Simulation summary

We ran hybrid DFT (HSE06) on Y<sub>2</sub>RuNiZn in No. 44 ((001) plane strained biaxially by -2%) and found that its density of states within about 0.2 eV of the Fermi energy is 0.444 states/eV per atom, its strain energy E<sub>s</sub> is 8.674 meV per atom and its mean in-plane normal stress in the tension-positive convention is -3.612 GPa.
When MgRh<sub>5</sub> in No. 189 is calculated with DFT-PBEsol, the density of states within about 0.2 eV of the Fermi energy is 1.217 states/eV per atom, the G<sub>VRH</sub> is 100.6 GPa, the E<sub>Hill</sub> is 261.6 GPa, the elastic stiffness constant C<sub>11</sub> is 366.4 GPa, the elastic stiffness constant C<sub>12</sub> is 146.6 GPa and the elastic stiffness constant C<sub>13</sub> is 137.6 GPa.
We ran DFT-PBEsol on Pd2AgAu in P2/m and found that its density of states within about 0.2 eV of the Fermi energy is 0.587 states/eV per atom, its mean magnitude of the group velocity on the Fermi surface is 4.803 10⁵ m/s, its G<sub>VRH</sub> is 54.25 GPa, its E<sub>Hill</sub> is 147.5 GPa, its ν<sub>VRH</sub> is 0.360 and its polycrystalline longitudinal sound velocity is 4.238 km/s.
When Zr2NiSn in P21/m is calculated with hybrid DFT (HSE06), the density of states within about 0.2 eV of the Fermi energy is 0.628 states/eV per atom.
As measured, ZrN (Fm-3m) has a plasma energy of 7.66 eV (film, 295 K, Drude-Lorentz fit to published optical spectra) and a plasma energy of 8.07 eV (at room temperature, by spectroscopic ellipsometry, on an epitaxial film). We ran DFT (r2SCAN) on rock-salt zirconium(III) nitride in No. 225 (uniaxially strained by +1.5% along [111]) and found that its density of states within about 0.2 eV of the Fermi energy is 0.327 states/eV per atom, its mean magnitude of the group velocity on the Fermi surface is 10.21 10⁵ m/s, its orientationally averaged unscreened plasma frequency is 8.764 eV, its Drude plasma frequency for light polarized in the basal plane is 8.754 eV, its bare c-axis plasma frequency ω<sub>p</sub>,c is 8.784 eV and its orientation-averaged ρλ product is 6.853 10⁻¹⁶ Ω m².
We ran hybrid DFT (HSE06) on Mn<sub>2</sub>OsSi in No. 216 (remark: not the ground state) and found that its density of states within about 0.2 eV of the Fermi energy is 0.155 states/eV per atom, its spin polarization near the Fermi level is 97.26 %, its G<sub>VRH</sub> is 63.26 GPa, its E<sub>Hill</sub> is 170.7 GPa, its elastic stiffness constant C<sub>11</sub> is 222.0 GPa and its elastic stiffness constant C<sub>12</sub> is 172.6 GPa.
We ran DFT-PBEsol on CuAu5 in Cmmm and found that its density of states within about 0.2 eV of the Fermi energy is 0.267 states/eV per atom.
When RhPt<sub>5</sub> in No. 65 ((010) plane strained biaxially by -1.5%) is calculated with DFT (LDA), the density of states within about 0.2 eV of the Fermi energy is 1.838 states/eV per atom.
When Ru4NiPdAl4 in Amm2 (-1.5% uniaxial strain along [001]) is calculated with DFT (r2SCAN), the density of states within about 0.2 eV of the Fermi energy is 0.989 states/eV per atom, the strain energy E<sub>s</sub> is 1.350 meV per atom and the uniaxial normal stress (compression negative) is -2.271 GPa.
When MoMn2Pt in P4/mmm (on the lattice of CrMn2Pt) is calculated with optB88-vdW (remark: doubtful), the density of states within about 0.2 eV of the Fermi energy is 0.795 states/eV per atom, the mean magnitude of the group velocity on the Fermi surface is 4.068 10⁵ m/s, the spin polarization near the Fermi level is -25.48 % and the largest local spin magnetic moment μ<sub>spin</sub> is 1.095 μB.
When Sr2AuGe in Amm2 (on the lattice of Sr2IrGe) is calculated with hybrid DFT (HSE06), the density of states within about 0.2 eV of the Fermi energy is 0.573 states/eV per atom and the mean magnitude of the group velocity on the Fermi surface is 4.200 10⁵ m/s.
We ran r²SCAN+D3(BJ)-ATM+SOC on SbB<sub>3</sub>P<sub>2</sub>As<sub>2</sub> in No. 156 (with the lattice vectors of AlB<sub>3</sub>P<sub>2</sub>As<sub>2</sub>) and found that its density of states within about 0.2 eV of the Fermi energy is 0.319 states/eV per atom.
When Pt2AgAu5 in I4/mmm (-2% uniaxial strain along [110]) is calculated with r²SCAN+rVV10, the density of states within about 0.2 eV of the Fermi energy is 0.384 states/eV per atom.
When Y2CuAgSn in Amm2 (at 6 GPa) is calculated with WC, the density of states within about 0.2 eV of the Fermi energy is 0.702 states/eV per atom.
We ran DFT (r2SCAN) on Nb<sub>3</sub>B<sub>4</sub> in No. 71 ((100) plane strained biaxially by -2.4%) and found that its density of states within about 0.2 eV of the Fermi energy is 0.261 states/eV per atom, its strain energy E<sub>s</sub> is 25.23 meV per atom and its mean in-plane normal stress in the tension-positive convention is -16.80 GPa.
When YCu2GeAs in I4mm is calculated with r²SCAN+SOC, the density of states within about 0.2 eV of the Fermi energy is 0.460 states/eV per atom.